Compound & Space group & Theory & Volume [Å³/atom] & lab value \\
\hline
Li8CaCd4 & I4/mmm, no. 139 & r2SCAN & 21.0 & - \\
beryllium diphosphide (BeP2) & C2/c, no. 15 & r2SCAN & 15.8 & - \\
holmium oxysulfide (Ho2O2S) & P-3m1, no. 164 & r2SCAN+rVV10 & 16.0 & - \\
BaMgO2 & P3121, no. 152 & B3LYP & 17.4 & - \\
Hg2CdTe3 & Cc, no. 9 & r2SCAN+rVV10 & 34.7 & - \\
TiFeAs & Pnma & r2SCAN & 14.1 & - \\
Ti2In & P-3m1 & r2SCAN & 18.7 & - \\
La3Au3Sb4 & I-43d, no. 220 & r2SCAN & 26.6 & - \\
Sc3TaN4 & Cmmm & r2SCAN & 11.0 & - \\
LiAg6Cd & P4/mmm, no. 123 & r2SCAN & 17.2 & - \\
Mg3CuGa3 & C2/m, no. 12 & r2SCAN & 18.2 & - \\
delta-LiV2O5 & Cmcm, no. 63 & HSE06+D3 & 12.1 & volume = 12.53 Å³/atom (diffraction) \\
GaAl2Te3 & C2/m, no. 12 & r2SCAN+rVV10 & 31.1 & - \\
Ce2ZnSb4 & P-4m2, no. 115 & r2SCAN & 28.0 & - \\
Fe2(PO4)Cl & C2/c, no. 15 & r2SCAN+U & 13.7 & volume = 13.54 Å³/atom (diffraction) \\
tetragonal CuRh2O4 & - & r2SCAN & 10.9 & volume = 10.76 Å³/atom (295 K, diffraction) \\
TiCrC2 & P63/mmc, no. 194 & r2SCAN & 9.1 & - \\
Cu3Zn4Ga & P-6m2 & r2SCAN & 13.0 & - \\
K3NaSn3Se8 & P4/nbm, no. 125 & r2SCAN+rVV10 & 30.0 & - \\
Sc3AuO & I4/mcm & r2SCAN+rVV10 & 16.4 & - \\
IrCu & R-3m, no. 166 & r2SCAN & 13.1 & - \\
Zr2CuGe4 & Cmcm, no. 63 & r2SCAN+rVV10 & 17.1 & - \\
TlTbCl4 & C2/c, no. 15 & r2SCAN+rVV10 & 32.4 & - \\
Mg2InSn3 & Cmmm, no. 65 & r2SCAN & 24.6 & - \\
SmCuSb2 & P4/nmm & r2SCAN & 23.6 & - \\
LiMnSnO4 & Imma, no. 74 & r2SCAN+U & 11.6 & - \\
Sr2Mg16In & R3m, no. 160 & r2SCAN & 25.4 & - \\
TmMn6Sn6 & P6/mmm & r2SCAN & 19.1 & - \\
Mg2Ag5Cd5 & C2/m & r2SCAN & 18.8 & - \\
LiTl4F5 & I4/m & r2SCAN+rVV10 & 17.4 & - \\
IrTe6Br3 & R-3c & HSE06+D3 & 28.9 & - \\
SnSe2 & P21/c & r2SCAN+rVV10 & 33.3 & SnSe2 (P-3m1): volume = 25.64 Å³/atom (diffraction) \\